[HSE06] Li4RuH6 (R-3c), neutral lithium vacancy (8-fold site), 44 atoms per supercell (remark: doubtful: the cell's symmetry or starting geometry may have kept it from a lower structure): calculated largest eigenvalue gap in the neighborhood of the Fermi level = 2.174 eV, calculated HOMO-LUMO gap = 0.590 eV, maximum spin magnetic moment on a single atom = 0.280 μB
[HSE06] AcYTl2Se4 (P2/m): calculated largest eigenvalue gap in the neighborhood of the Fermi level = 2.058 eV, calculated HOMO-LUMO gap = 2.058 eV
[HSE06] SrCa8Sb6 (R-3): calculated largest eigenvalue gap in the neighborhood of the Fermi level = 1.098 eV, calculated HOMO-LUMO gap = 1.098 eV
[r2SCAN] copper(I) iodide (CuI), neutral iodine-on-copper antisite in a sheet, 36 atoms per supercell (remark: doubtful: the moment doesn't fit the electron count, so bands are partly filled on this k-mesh): calculated largest eigenvalue gap in the neighborhood of the Fermi level = 1.973 eV, calculated HOMO-LUMO gap = 0.000 eV
[HSE06] ordered BeSiP1.5As0.5 (C2), antimony atom occupying an arsenic lattice site, 1 in every 6 substituted: calculated largest eigenvalue gap in the neighborhood of the Fermi level = 1.625 eV, calculated HOMO-LUMO gap = 1.625 eV
[r²SCAN+rVV10] Cu3VSe2Te2 (Cmm2): calculated largest eigenvalue gap in the neighborhood of the Fermi level = 0.686 eV, calculated HOMO-LUMO gap = 0.686 eV
[HISS] LiSbS2 (R-3): calculated largest eigenvalue gap in the neighborhood of the Fermi level = 2.198 eV, calculated HOMO-LUMO gap = 2.198 eV
[LDA] Pb7Se6Te (R-3m), neutral lead vacancy (site 1 of 4), 42 atoms per supercell: calculated largest eigenvalue gap in the neighborhood of the Fermi level = 0.404 eV, calculated HOMO-LUMO gap = 0.000 eV
[r2SCAN] vacancy-ordered double perovskite rubidium hexabromotitanate(IV): calculated largest eigenvalue gap in the neighborhood of the Fermi level = 1.750 eV, calculated HOMO-LUMO gap = 1.750 eV
[HSE06] ordered In0.2Ga0.2Al0.6Sb (P1), zinc atom occupying an aluminum lattice site (site 3 of 3), 1 in every 9 substituted: calculated largest eigenvalue gap in the neighborhood of the Fermi level = 1.184 eV, calculated HOMO-LUMO gap = 0.000 eV
[HSE06] FrAuSe (Cmcm), neutral gold interstitial, 24 atoms per supercell: calculated largest eigenvalue gap in the neighborhood of the Fermi level = 1.435 eV, calculated HOMO-LUMO gap = 0.000 eV
[LDA] BeCdZnTe3 (P3m1), neutral tellurium-on-cadmium antisite, 24 atoms per supercell: calculated largest eigenvalue gap in the neighborhood of the Fermi level = 0.463 eV, calculated HOMO-LUMO gap = 0.463 eV
[LDA] ruthenium diselenide (RuSe2) (Pa-3): calculated largest eigenvalue gap in the neighborhood of the Fermi level = 0.293 eV, calculated HOMO-LUMO gap = 0.293 eV; vs observed: band gap 0.9 eV
[HSE06] RbNbCl6 (R-3m), iodine atom occupying a chlorine lattice site, 1 in every 24 substituted: calculated largest eigenvalue gap in the neighborhood of the Fermi level = 2.572 eV, calculated HOMO-LUMO gap = 2.572 eV
[HSE06] Ge2BiSb3Te8 (Cm), Sn substituting for Sb (site 2 of 3), 1 in 9: calculated largest eigenvalue gap in the neighborhood of the Fermi level = 0.283 eV, calculated HOMO-LUMO gap = 0.000 eV
[revTPSS] Pb5Sn2Se2Te5 (Cm), germanium atom occupying a tin lattice site (next to 3 Se and 3 Te), 1 in every 6 substituted (remark: doubtful: the cells may differ in a second way, such as a distortion that only some of them made, so their differences needn't come from the stated change): calculated largest eigenvalue gap in the neighborhood of the Fermi level = 0.588 eV, calculated HOMO-LUMO gap = 0.588 eV
[HSE06+D3(BJ)] InSiTe3 (P-31m), phosphorus atom occupying a tellurium lattice site, 1 in every 18 substituted: calculated largest eigenvalue gap in the neighborhood of the Fermi level = 0.631 eV, calculated HOMO-LUMO gap = 0.000 eV
[mTASK] Ga2B4As3Sb3 (P3m1), silicon atom occupying a boron lattice site (site 3 of 4), 1 in every 12 substituted: calculated largest eigenvalue gap in the neighborhood of the Fermi level = 0.510 eV, calculated HOMO-LUMO gap = 0.000 eV
[HSE06] TiZrTaSe6, Sn substituting for Ti in a sheet, 1 in 4: calculated largest eigenvalue gap in the neighborhood of the Fermi level = 0.334 eV, calculated HOMO-LUMO gap = 0.000 eV
[vdW-DF-cx] GaAl7As4Sb4 (R3m), S substituting for Sb (site 2 of 4), 1 in 12: calculated largest eigenvalue gap in the neighborhood of the Fermi level = 0.326 eV, calculated HOMO-LUMO gap = 0.000 eV
[HSE06] scheelite-type scandium vanadate, lanthanum atom occupying a vanadium lattice site, 1 in every 8 substituted: calculated largest eigenvalue gap in the neighborhood of the Fermi level = 2.496 eV, calculated HOMO-LUMO gap = 0.000 eV, total magnetic moment per cell = 2 μB, maximum spin magnetic moment on a single atom = 0.320 μB; vs observed: undoped ScVO4 (I41/amd): optical gap 3.49 eV (77 K, lowest band of the luminescence excitation spectrum)
[r2SCAN] Na2B2Se7 (P-1), neutral boron vacancy, 44 atoms per supercell (remark: doubtful): calculated largest eigenvalue gap in the neighborhood of the Fermi level = 0.809 eV
[HSE06] lanthanum orthoantimonate (LaSbO4) (C2/c), fluorine atom occupying an oxygen lattice site (4-fold site), 1 in every 16 substituted: calculated largest eigenvalue gap in the neighborhood of the Fermi level = 1.840 eV, calculated HOMO-LUMO gap = 1.163 eV, total magnetic moment per cell = 1 μB, maximum spin magnetic moment on a single atom = 0.164 μB
[TASK] orthorhombic perovskite yttrium scandate: calculated largest eigenvalue gap in the neighborhood of the Fermi level = 5.836 eV, calculated HOMO-LUMO gap = 5.836 eV; vs observed: YScO3 (amorphous): band gap 6.0 eV (film)